formula & symmetry & case & method & remark & result & experiment \\
\hline
Cu3Rh2 & R-3m & (0001) plane strained biaxially by +1.5% & HSE03 & - & volume 13.0 Å³/atom & - \\
CdIn4Bi4S & R3m & - & PET-OMAD-S (machine-learned potential) & without LO-TO splitting & highest zone-center phonon frequency 276 cm-1 & - \\
Fr2AsOClF4 & I4mm & - & DFT (PBEsol) & - & elastic constant C44 3.74 GPa; highest zone-centre vibration of the computed cell 859.2 cm⁻¹; Poisson's ratio (Hill average) 0.311; longitudinal speed of sound in a polycrystal 1.973 km/s; transverse speed of sound in a polycrystal 1.032 km/s; elastic Debye temperature 119.7 K & - \\
Cr2FeS4 & C2/m & under 3 GPa pressure & DFT-LDA & - & volume 12.4 Å³/atom & Cr2FeS4 (Fd-3m) at ambient pressure: volume 17.85 Å³/atom (diffraction) \\
NiWP2 & P63/mmc & - & SOGGA & - & formation energy -0.59 eV/atom & - \\
Ir2PdZn3 & P4/mmm & - & DFT (PBEsol) & - & density of states within about 0.4 eV of the Fermi level 0.561 states/eV per atom; highest zone-centre vibration of the computed cell 242.6 cm⁻¹ & - \\
Bi2O4Sr & C2/m & (100) plane strained biaxially by +0.75% & PBE0+SOC & - & calculated band gap 4.28 eV & - \\
Br2Li4O & I4/mmm & uniaxial [110] strain of +0.75% & DD-RSH-CAM & - & calculated band gap 7.75 eV & - \\
BiNa3Nb2O9 & P-3m1 & - & hybrid DFT (HSE06) & - & formation energy -2.02 eV/atom & - \\
Fe2Mn2Ni & I4mm & uniaxial [001] strain of +0.5% & MEAM (force field) & - & volume 11.9 Å³/atom & - \\
Al3AsSb2 & Imm2 & - & MGGAC & - & hole mass (harmonic mean over directions) 0.298 m_e & - \\
Al4IrSi2Y & P4/mmm & - & PET-OMAD-S (machine-learned potential) & without LO-TO splitting & highest zone-center phonon frequency 478 cm-1 & - \\
Cl6Rb2Zr & R-3 & - & rVV10 & without LO-TO splitting & highest zone-center phonon frequency 322 cm-1 & - \\
Br3Te & Cm & - & HSE06+D3 & - & lattice constant a 6.999 Å; lattice constant b 12.06 Å; lattice constant c 7.377 Å; density 4.147 g/cm³; mean distance to the nearest neighbour 2.616 Å; β of the conventional cell 109.1 ° & - \\
As2Ga5P3 & Cm & - & DFT (PBEsol) & without LO-TO splitting & highest zone-center phonon frequency 367 cm-1 & - \\
MgHfAg4 & Cmmm & at 3 GPa & OFR2 & - & volume 17.1 Å³/atom & - \\
CdCs2La2Se6Zn & Amm2 & - & DFT (PBEsol) & - & static dielectric constant 11.6 & - \\
Gd2O7Si2 & C2/m & under 20 GPa pressure & DFT (r2SCAN) & - & volume 11.5 Å³/atom & Gd2O7Si2 (P-1) at ambient pressure: volume 12.29 Å³/atom (diffraction) \\
Hg4Se5TeZn2 & P3m1 & +3% (10-10) biaxial strain, out-of-plane dimension fixed & hybrid DFT (HSE06) & - & calculated band gap 0.00 eV & - \\
CdMgSe2 & Pmc2_1 & - & DFT (r2SCAN) & - & volume 27.5 Å³/atom & - \\
RuV3 & Pm-3n & at the lattice parameters of V3Co & WC & doubtful: the average over energy may be far from the value at the Fermi level itself, and can even change the other way & density of states within about 0.2 eV of the Fermi level 0.779 states/eV per atom & - \\
AlCuTi2 & Pmmm & - & BEEF-vdW & - & density of states within about 0.2 eV of the Fermi level 1.060 states/eV per atom; mean Fermi velocity 2.909 10⁵ m/s & - \\
AuO4Sr2 & I4/mmm & - & MACE-MPA-0 (machine-learned potential) & - & elastic constant C44 41.07 GPa; Poisson's ratio (Hill average) 0.296; longitudinal speed of sound in a polycrystal 4.716 km/s; transverse speed of sound in a polycrystal 2.537 km/s; elastic Debye temperature 339.6 K & - \\
CSi3 & R3m & under 10 GPa pressure & DFT (r2SCAN) & doubtful: the k-mesh, or the interpolation on it, may be too coarse & density of states within about 0.2 eV of the Fermi level 0.197 states/eV per atom; mean Fermi velocity 8.692 10⁵ m/s; Drude plasma energy (mean over directions) 5.622 eV; Drude plasma energy (in the basal plane) 5.865 eV; Drude plasma energy (along c) 5.100 eV; resistivity times mean free path, ρλ (mean over directions) 14.45 10⁻¹⁶ Ω m² & - \\
O8Pb6Si & F-43m & - & DFT (r2SCAN) & - & hole mass (harmonic mean over directions) 2.171 m_e; highest zone-centre vibration of the computed cell 828.4 cm⁻¹ & - \\
Br4Cs2O2Os & C2/m & - & r²SCAN+D3(BJ)-ATM & - & hole mass (harmonic mean over directions) 2.676 m_e & - \\
α-MoTe2 & - & uniaxial [1-100] strain of -1.5% & rVV10 & - & lowest optical phonon at the zone centre (negative if imaginary) 22.66 cm⁻¹; mean lattice thermal conductivity at 300 K 14.51 W/(m K); lattice thermal conductivity across the c axis at 300 K 20.58 W/(m K); lattice thermal conductivity along the c axis at 300 K 2.359 W/(m K); mean lattice thermal conductivity at 300 K with a single isotope of each element 15.40 W/(m K) & unstrained MoTe2 (P63/mmc): thermal conductivity 2.5 W/(m K) (single crystal, along c, 300 K, TDTR), thermal conductivity 19 W/(m K) (single crystal, in the basal plane, 300 K, beam-offset TDTR) \\
Hf4InPd & P2/m & - & HSEsol+SOC & - & calculated band gap 0.00 eV & - \\
La2LuO6Y & P2_1/c & - & DFT (PBEsol) & without LO-TO splitting & highest zone-center phonon frequency 613 cm-1 & - \\
PbMgSSe & C2/m & - & hybrid DFT (HSE06) & - & lowest optical phonon at the zone centre (negative if imaginary) 33.03 cm⁻¹ & - \\
CoFePt2 & I-4m2 & - & DFT (PBEsol) & not the ground state; without LO-TO splitting & highest zone-center phonon frequency 221 cm-1 & - \\
Sr2Li2CoO2S2 & I4/mmm & - & r²SCAN+SOC & - & net magnetic moment 0.25 μB/atom & - \\